trigonal ordered Mo0.5W0.5Se2 in P-3m1, #164, [11-20] axis strained uniaxially by +2.4% / PBE+D3(BJ) / hole mass (harmonic mean over directions): 0.871 m_e / energy relative to the unstrained cell: 5.933 meV/atom / uniaxial stress, positive in tension: 3.967 GPa
cubic zirconium nitride in Fm-3m, #225, at the lattice parameters of NbN / SevenNet-l3i5 (machine-learned potential) (remark: without LO-TO splitting) / top optical phonon: 590 cm⁻¹
trigonal CoZnTe2 in P-3m1, #164, [11-20] axis strained uniaxially by -0.75% / rSCAN / density of states within about 0.2 eV of the Fermi level: 0.714 states/eV per atom / mean Fermi velocity: 4.212 10⁵ m/s
tetragonal ordered SrHf0.5Zr0.5O3 in I4/m, #87 / DFT (PBE) (remark: doubtful: it includes the strain energy of another functional's geometry) / energy of formation: -3.3 eV per atom
trigonal ordered In0.5Al0.5N in P3m1, #156, under biaxial strain of +1% in the (0001) plane / SevenNet-0 (machine-learned potential) / volume: 13 Å³ per atom
cubic potassium calcium fluoride / PBEsol+D3(BJ) / volume: 17 Å³ per atom
monoclinic ordered Sn0.25Ge0.25Si0.5O2 in C2, #5, [100] axis strained uniaxially by -0.8% / DFT (r2SCAN) / longest distance from Si to its first shell of neighbours: 1.627 Å
trigonal strontium magnesium niobate in P-3m1, #164, [11-20] axis strained uniaxially by +0.5% / WC / mean electron mass: 0.66 electron masses
K2TaNbO6 in P4/mmm, at 4 GPa / PET-OMAD-S (machine-learned potential) / volume: 12 Å³ per atom
trigonal ordered Mg0.5Zn0.5O in P3m1, #156 / DFT (LDA) / shear modulus (Hill average): 41.29 GPa / Young's modulus (Hill average): 113.0 GPa / energy relative to the Pmn21 structure: -0.77 meV/atom
cubic scandium arsenide in F-43m, #216 / DFT (PBEsol) / mean electronic relative permittivity: 8.801 / long-wavelength refractive index (mean over directions): 2.967 / birefringence (extraordinary less ordinary index): 0.000
zinc-blende indium arsenide, under biaxial strain of -1% in the (001) plane / PBEsol0 / theoretical smallest direct gap: 0.345 eV [experiment: unstrained InAs (zinc blende, F-43m): band gap 0.42 eV]
monoclinic PtNi3Ge4 in Pm, #6, under biaxial strain of +0.5% in the (100) plane / DFT (PBE) / density of states within about 0.2 eV of the Fermi level: 0.366 states/eV per atom / energy relative to the unstrained cell: 0.447 meV/atom / mean in-plane stress, positive in tension: 0.829 GPa
monoclinic Ag2Cr9O19 in C2/m, #12 / DFT (r2SCAN) / theoretical gap between filled and empty bands at the mesh's k-points, which can be wider than the band gap (0 if under 0.1 eV): 0.00 eV
monoclinic ZrPdS4 in P2/m, #10, under biaxial strain of -1.2% in the (100) plane / rVV10 / longest distance from Pd to its first shell of neighbours: 2.489 Å / strain normal to the (100) plane: 1.127 %
trigonal ordered Zr0.5Ti0.5SSe in P3m1, #156 / optB88-vdW (remark: doubtful: the gap is so narrow that the bands may be crossed or inverted) / theoretical band gap: 0.1 eV
cubic TiTaRu4 in F-43m, #216, at the lattice parameters of TiTaNi4 / DFT (PBE) / density of states within about 0.2 eV of the Fermi level: 0.996 states/eV per atom
monoclinic Se3Cl2 in P21/c, #14, [100] axis strained uniaxially by -1.2% / r2SCAN+D3(BJ) / mean electron mass: 0.86 electron masses
tetragonal LuY2O4Cl in P4/mmm, #123 / DFT (PBE) / density: 5.621 g/cm³ / mean distance to the nearest neighbour: 2.344 Å / lattice constant a: 3.870 Å / lattice constant c: 8.920 Å / mean distance from the Lu site to its 8 nearest neighbours: 2.354 Å
β-silicon carbide, under biaxial strain of +1% in the (001) plane / HSE06@PBE / theoretical smallest direct gap: 5.723 eV [experiment: unstrained SiC (3C, F-43m): smallest direct gap 6.0 eV (298 K)]
orthorhombic ordered Cd0.25Zn0.75Te in Amm2, #38, [001] axis strained uniaxially by +0.8% / AM05 / theoretical smallest direct gap: 1.106 eV
Mg2AsBr in R3m, at 4 GPa / DFT (PBE) / lattice constant a: 4.316 Å / lattice constant c: 19.39 Å / density: 3.240 g/cm³ / mean distance to the nearest neighbour: 2.522 Å / shortest distance from Mg to its first shell of neighbours: 2.442 Å / longest distance from Mg to its first shell of neighbours: 2.494 Å
V2S3Te in P3m1 / PBE+rVV10L / net moment: 0.3 μB per atom
rhombohedral Ru3WO8 in R-3, #148, under biaxial strain of +2.4% in the (0001) plane / DFT (PBEsol) / strain normal to the (0001) plane: -2.517 %
monoclinic PbSi7 in Pm, #6, at the lattice parameters of GeSi7 / DFT (LDA) / theoretical band gap: 0.0 eV
AuGaTe2 in R-3m, at 4 GPa / DFT (PBE) / lattice constant a: 4.074 Å / lattice constant c: 19.64 Å / density: 9.190 g/cm³ / mean distance to the nearest neighbour: 2.862 Å / shortest distance from Au to its first shell of neighbours: 2.864 Å / longest distance from Au to its first shell of neighbours: 2.867 Å
Ca2YTaF12 in C222 / DFT (PBEsol) / energy of formation: -3.7 eV per atom
ordered Hf0.75Zr0.25SeTe, two-dimensional (2D) nanosheet, both in-plane lattice constants changed by -1.5% / PET-OMat-S (machine-learned potential) / energy relative to the unstrained cell: 3.607 meV/atom / mean in-plane stress, positive in tension: -0.881 N/m
tetragonal LaAgMo2O6 in P4/mmm, #123, under an applied pressure of 8 GPa / MACE-MPA-0 (machine-learned potential) / volume: 13 Å³ per atom
cubic RbO4Cl in F-43m, #216, under biaxial strain of -1.2% in the (001) plane / PBE0@PBE / theoretical smallest direct gap: 7.822 eV
tetragonal Fe2CoZn in P4/mmm, #123 / PET-OMat-S (machine-learned potential) (remark: without LO-TO splitting) / top optical phonon: 273 cm⁻¹
hexagonal AlPN2 in P-6m2, #187, at the lattice parameters of AlBN2 / vdW-DF-cx / density of states within about 0.2 eV of the Fermi level: 0.324 states/eV per atom / mean Fermi velocity: 6.831 10⁵ m/s